Computed values

Q: What does rev-vdW-DF2 give for GaAl2N3 (space group Cm, monoclinic) (+0.5% (001) biaxial strain)?
A: The computed smallest direct gap is 3.078 eV.
Experiment gives GaAl2N3 (alloy, P63mc) a band gap of 4.87 eV (film, optical transmittance and reflectance).

Q: What does rigid-ion Morse (force field) give for ZrO2 (space group P42/nmc, tetragonal) (ε_biax = -3.6% in the (001) plane, all other strains zero) (remark: doubtful)?
A: The lowest optical phonon at the zone centre (negative if imaginary) is 529.6 cm⁻¹.

Q: What does PBE+D3(BJ) give for VReS2Te2 (space group P-6m2) (+0.75% biaxial strain in the (0001) plane)?
A: The strain normal to the (0001) plane is -0.377 %.

Task: estimate the DFT (PBEsol) result for PtNi3Si4 (space group Pm, monoclinic).
Answer: volume 13 Å³ per atom

Q: What does PBE0@PBE give for orthorhombic CsPbBr3 (space group Pnma, orthorhombic)?
A: The computed band gap is 4.4 eV.

Q: What does DFT (r2SCAN) give for Sc4Al3N7 (space group C2/m, monoclinic)?
A: The volume is 10 Å³ per atom.

Task: estimate the PET-OMat-S (machine-learned potential) result for Sn4GeSi3 (space group R3m) (-0.5% biaxial strain in the (0001) plane).
Answer: volume 28 Å³ per atom

Q: What does GFN1-xTB (tight binding) give for GeSi7 (space group Pm, monoclinic)?
A: The volume is 22 Å³ per atom.

Q: What does DFT (LDA) give for Ruddlesden–Popper Li2SrNb2O7 (space group I4/mmm, tetragonal)?
A: The hole mass (harmonic mean over directions) is 1.642 m_e.

Task: estimate the DFT (r2SCAN) result for β-quartz SiO2 (uniaxial strain ∥ [11-20]: +1%).
Answer: volume 14 Å³ per atom
In the lab, unstrained SiO2 (P6222) shows a volume of 13.23 Å³/atom (diffraction).

Q: What does DFT (PBE) give for GeSiCSn (space group Cm) (+1.5% biaxial strain in the (100) plane)?
A: The density of states within about 0.2 eV of the Fermi level is 0.302 states/eV per atom, the energy relative to the unstrained cell is 3.072 meV/atom and the mean in-plane stress, positive in tension is 1.743 GPa.

Task: estimate the PET-OMat-S (machine-learned potential) result for Nb3Si4As2 (space group C222, orthorhombic).
Answer: volume 15 Å³ per atom

Q: What does GFN1-xTB (tight binding) give for anti-CdI2-type Ti2O (space group P-3m1, trigonal) (ε_biax = -4.5% in the (0001) plane, all other strains zero)?
A: The lowest optical phonon at the zone centre (negative if imaginary) is 164.3 cm⁻¹.

Q: What does PW91 give for CoCuIn (space group P63/mmc, hexagonal)?
A: The net magnetic moment is 0.4 μB per atom.

Q: What does HSE06@PBE give for HfSiO4 (space group I41md, tetragonal) (at 10 GPa)?
A: The computed band gap is 5.4 eV.
Experimentally, HfSiO4 (amorphous) at ambient pressure has a band gap of 6.0 eV.

Q: What does PBE+D3(BJ) give for simple cubic Sn?
A: The volume is 28 Å³ per atom.
Experimentally, Sn (I41/amd) has a volume of 27.05 Å³/atom (diffraction).

Q: What does DFT (r2SCAN) give for BaLaCo2O6 (space group P4/mmm, tetragonal) (non-spin-polarized) (remark: doubtful: it includes the strain energy of another functional's geometry)?
A: The energy relative to the ferromagnetic start is 289.1 meV per Co atom.

Q: What does DFT (PBE) give for In2WO6 (space group P42/mnm, tetragonal) (+2% (001) biaxial strain)?
A: The strain normal to the (001) plane is -1.247 %.

Q: What does DFT (PBEsol) give for La3Sc2N5 (space group C2/m, monoclinic) (+1.5% (001) biaxial strain)?
A: The lattice constant a is 11.96 Å, the lattice constant b is 3.520 Å, the lattice constant c is 8.562 Å, the density is 6.137 g/cm³, the mean distance to the nearest neighbour is 2.338 Å and the shortest distance from Sc to its first shell of neighbours is 2.182 Å.

Task: estimate the PET-OMat-S (machine-learned potential) result for NaBiTiSnO6 (space group R3, rhombohedral) (uniaxial strain ∥ [11-20]: -1%).
Answer: energy relative to the unstrained cell 0.684 meV/atom and uniaxial stress, positive in tension -1.711 GPa

Task: estimate the DFT (PBE) result for Pb3HfSnO7 (space group I4mm, tetragonal).
Answer: hole mass (harmonic mean over directions) 1.035 m_e

Task: estimate the DFT (r2SCAN) result for TiPtSi (space group Pnma, orthorhombic) (-2.4% (100) biaxial strain).
Answer: volume 14 Å³ per atom

Q: What does rVV10 give for Ga4TeSeS2 (space group P3m1)?
A: The shear modulus (Hill average) is 17.96 GPa, the Young's modulus (Hill average) is 45.27 GPa, the elastic constant C11 is 84.56 GPa, the elastic constant C12 is 23.30 GPa and the elastic constant C13 is 13.71 GPa.

Task: estimate the HSE06@PBE result for GeSiO4 (space group Pc) (+0.5% uniaxial strain along [010]).
Answer: computed smallest direct gap 6.214 eV